| Crystal | Symmetry | System | Theory | Remark | Highest phonon wavenumber at q = 0 (without LO–TO splitting) [cm^-1] | measured |
|---|---|---|---|---|---|---|
| Ni3Co3Cd2C2 | #115 | - | PET-OMat-S (machine-learned potential) | without LO-TO splitting | 630 | - |
| cubic molybdenum monocarbide | #225 | - | DFT (PBE) | without LO-TO splitting | 373 | - |
| ordered Hf0.5Ti0.5S2 | #164 | (0001) plane strained biaxially by +2% | r2SCAN+D3(BJ) | without LO-TO splitting | 349 | - |
| SnNiCu2 | #38 | - | PET-OMat-S (machine-learned potential) | without LO-TO splitting | 230 | - |
| palladium silicide | #225 | - | DFT (PBE) | without LO-TO splitting | 303 | - |
| Cd3SeTe2 | #156 | - | PET-MAD-S 1.6 (machine-learned potential) | without LO-TO splitting | 175 | - |
| rock-salt mercury sulfide | #225 | - | DFT (PBEsol) | without LO-TO splitting | 146 | HgS (cinnabar, P3121): highest zone-centre phonon = 347.6 cm⁻¹ (powder, Raman spectroscopy) |
| antifluorite lithium selenide | - | - | RPBE+D3 | without LO-TO splitting | 346 | - |